Simulation summary

formula & space group & theory & remark & result & lab value \\
\hline
bismuth tungsten oxide (Bi$_{17}$W$_{3}$O$_{33}$) & P1, triclinic & r²SCAN+U & - & net spin moment (with spin-orbit coupling) 0.96 μB per formula unit & - \\
Ge(SH)$_{2}$S & Imm2, orthorhombic & r²SCAN+rVV10 & - & distance to the next valence band 0.39 eV & - \\
barium iron fluoride (BaFeF$_{4}$) & Cmc2$_{1}$, orthorhombic & r²SCAN+U & - & volume 15.2 Å³/atom & volume = 15.33 Å³/atom (diffraction) \\
strontium nickel antimonide (SrNi$_{5}$Sb$_{2}$) & Immm, orthorhombic & r2SCAN meta-GGA & - & states at the Fermi level 0.88 per eV per atom & - \\
Na$_{2}$Mn$_{3}$Br$_{6}$Cl$_{2}$ & R$\bar{3}$m, rhombohedral & r²SCAN+U+rVV10 shifted to the HSE06 gap & - & refractive index at long wavelengths 1.80; electronic permittivity 3.22; refractive index at 589 nm 1.83; birefringence at long wavelengths 0.012; birefringence at 589 nm 0.013; Abbe number 33 & - \\
barium silicide (BaSi$_{3}$) & P6$_{3}$/mmc, hexagonal & r2SCAN meta-GGA & - & mean Bader basin volume (Ba) 26.9 Å³; mean Bader basin volume (Si) 22.3 Å³ & - \\
Mn$_{3}$O$_{2}$(BO$_{3}$) & P2/m, monoclinic & r²SCAN+U & - & distance to the next valence band of its spin 0.00 eV & - \\
Sr$_{2}$TeS & P4/mmm, tetragonal & HSE06 hybrid DFT & - & calculated band gap 2.72 eV & - \\
niobium rhodium selenide (Nb$_{2}$RhSe$_{6}$) & C2/m, monoclinic & r²SCAN+rVV10 & - & states at the Fermi level per eV per atom of its element (Rh 4d) 0.58; states at the Fermi level per eV per atom of its element (Nb 4d) 0.42; states at the Fermi level per eV per atom of its element (Se 4p) 0.19 & - \\
RbPSe$_{2}$S & Immm, orthorhombic & r²SCAN+rVV10 shifted to the HSE06 gap & - & refractive index at long wavelengths 2.22; electronic permittivity 4.93; refractive index at 589 nm 2.41; birefringence at long wavelengths 0.361; birefringence at 589 nm 0.538; onset of direct absorption at 1 per μm 2.29 eV & - \\
Y2Au2Zn15 & R-3m & r2SCAN meta-GGA & - & shear modulus 47.7 GPa; Young's modulus 124 GPa; Poisson ratio 0.29; density 8.57 g/cm³; hydrostatic bulk modulus 100 GPa; universal anisotropy index 0.18 & - \\
yttrium zinc carbide (Y$_{3}$ZnC$_{3}$) & Pmma, orthorhombic & r²SCAN+rVV10 & - & unscreened plasma energy of free electrons 2.66 eV; least unscreened plasma energy over polarisations 1.63 eV; lowest plasmon 12.19 eV; sunlight absorbed by an opaque piece 56 %; daylight through a 10 nm film 50 %; width of hyperbolic range 0.00 eV & - \\
barium platinum indium germanide (BaPtIn$_{2}$Ge) & I4mm, tetragonal & r2SCAN meta-GGA & metallic, and in good metals electrons carry most of the heat & bulk over shear modulus 2.20; longitudinal sound speed 3.55 km/s; transverse sound speed 1.89 km/s; mean sound speed 2.11 km/s; Debye temperature 215 K; minimum lattice thermal conductivity 0.48 W/(m K) & - \\
Au2ZnSn & Pmmn & r2SCAN meta-GGA & - & colour CIELAB (L*) 85; colour CIELAB (a*) -2; colour CIELAB (b*) -4; colour CIELAB (C*) 5 & - \\
strontium nickel copper germanide (Sr$_{2}$NiCuGe$_{4}$) & Amm2, orthorhombic & r2SCAN meta-GGA & - & permittivity at 633 nm (ε1) 0.80; permittivity at 633 nm (ε2) 12 & - \\
indium selenide (InSe$_{3}$) & P1, triclinic & r²SCAN+rVV10 & - & bulk modulus 20 GPa & - \\